DFT results

Within r²SCANh, AlSbTe (Pmc21) is found to have a volume per atom of 35.2 Å^3/atom.
Within DFT (r2SCAN), indium(II) selenide (I4/mmm) is found to have a volume per atom of 25.0 Å^3/atom.
Within DFT (PBE), Nd3Ta2N6 (I4/mmm) is found to have a volume per atom of 14.8 Å^3/atom.
K2Li4Te3 (I4/mmm) was studied in DFT (r2SCAN), where its volume per atom equals 27.7 Å^3/atom.
Within r²SCANh, RaBiO2I (Cmcm) is found to have a volume per atom of 26.9 Å^3/atom.
Within DFT (r2SCAN), Li3Fe3Te2O12 (P1) is found to have a volume per atom of 10.1 Å^3/atom.
Within r²SCANh, Hf3TiO8 (P-43m) is found to have a volume per atom of 10.7 Å^3/atom.
TiNb3O6 (R-3) was studied in DFT (r2SCAN), where its volume per atom equals 13.1 Å^3/atom.
Zr2NiIn8 (P4/mmm) (non-spin-polarized) was studied in DFT (r2SCAN), where its volume per atom equals 21.5 Å^3/atom.
AgBiSCl2 (Cmcm) was studied in r²SCAN+D4, where its volume per atom equals 23.9 Å^3/atom. When it is measured, the volume is 24.02 Å³/atom (diffraction).
Ho2NiPt7 (I4/mmm) was studied in DFT (r2SCAN), where its volume per atom equals 16.2 Å^3/atom.
Pd7As2Te2 (Imm2) was studied in DFT (r2SCAN), where its volume per atom equals 17.6 Å^3/atom.
Within hybrid DFT (HSE06), NaPS3 (P2_1) is found to have a volume per atom of 24.7 Å^3/atom.
Within DFT (r2SCAN), thallium(I) tricyanomethanide (P-1) is found to have a volume per atom of 18.9 Å^3/atom.
Within DFT (r2SCAN), Li4BeTeBr4 (P3m1) is found to have a volume per atom of 24.4 Å^3/atom.
Within r²SCAN+rVV10, Ta2BTe2 (P-3m1) is found to have a volume per atom of 20.5 Å^3/atom.
Within hybrid DFT (HSE06), Ag2SrSnSe4 (I222) is found to have a volume per atom of 27.5 Å^3/atom.
Within DFT (r2SCAN), Tl2SiTe3 (P-1) is found to have a volume per atom of 35.1 Å^3/atom.
Within DFT (PBE), GdCrBeB6 (Imm2) is found to have a volume per atom of 9.0 Å^3/atom.
MgZn3O4 (Cm) was studied in DFT (r2SCAN), where its volume per atom equals 11.8 Å^3/atom.
Within DFT (PBE), tripotassium phosphide (P6_3/mmc) is found to have a volume per atom of 36.1 Å^3/atom.
MnRuO3 (R-3) was studied in hybrid DFT (HSE06), where its volume per atom equals 11.0 Å^3/atom.
LiTmF4 (P2_1/m) was studied in DFT (r2SCAN), where its volume per atom equals 10.7 Å^3/atom.
Within DFT (r2SCAN), LuPb2 (Cmcm) is found to have a volume per atom of 27.4 Å^3/atom. Experiment gives LuPb2 (I4/mmm) a volume of 30.03 Å³/atom (diffraction).
Within r²SCAN+rVV10, LiRh (P-6m2) is found to have a volume per atom of 13.0 Å^3/atom.
KNaCaCl4 (Imma) was studied in r²SCAN+rVV10, where its volume per atom equals 30.1 Å^3/atom.
Within DFT (r2SCAN), GdYAl4 (F-43m) is found to have a volume per atom of 20.3 Å^3/atom.
GeNBr (P2_1) was studied in r²SCAN+rVV10, where its volume per atom equals 22.6 Å^3/atom.
Within r²SCAN+U, Pb2TiVO6 (I4mm) is found to have a volume per atom of 13.5 Å^3/atom.
Within DFT (r2SCAN), Rb3AcV2O8 (P-3m1) is found to have a volume per atom of 19.3 Å^3/atom.
YbYAs (I4/mmm) was studied in DFT (r2SCAN), where its volume per atom equals 25.7 Å^3/atom.
Within DFT (r2SCAN), CsCdP7 (P321) is found to have a volume per atom of 30.1 Å^3/atom.